Calculated properties

PET-OMat-S+D3(BJ) (machine-learned potential) predicts that C₇NH₃S (space group P1) has a volume per atom of 10.8 Å3/atom. Measurements on it find a volume of 10.49 Å³/atom (diffraction).
hybrid DFT (HSE06) gives ordered Mg₀.₅Zn₀.₅MoO₄ (space group P2) a volume per atom of 10.9 Å3/atom.
hybrid DFT (HSE06) predicts that RbLiPbCl₆ (space group P312) has a volume per atom of 31.6 Å3/atom.
DFT (r2SCAN) predicts that BaIrS2 (space group Cmcm) has a volume per atom of 24.9 Å3/atom.
DFT-PBEsol predicts that Zn₄Cd₃InGa₄ (space group I4mm) has a volume per atom of 18.5 Å3/atom.
DFT-PBEsol predicts that Ca4AgPd3Zn2 (space group C2) has a volume per atom of 21.2 Å3/atom.
hybrid DFT (HSE06) predicts that ordered K₀.₅Rb₁.₅GeI₄ (space group Amm2) has a volume per atom of 45.3 Å3/atom.
DFT (r2SCAN) predicts that VFePt₂ (space group Pmmn) (remark: doubtful) has a volume per atom of 14.1 Å3/atom.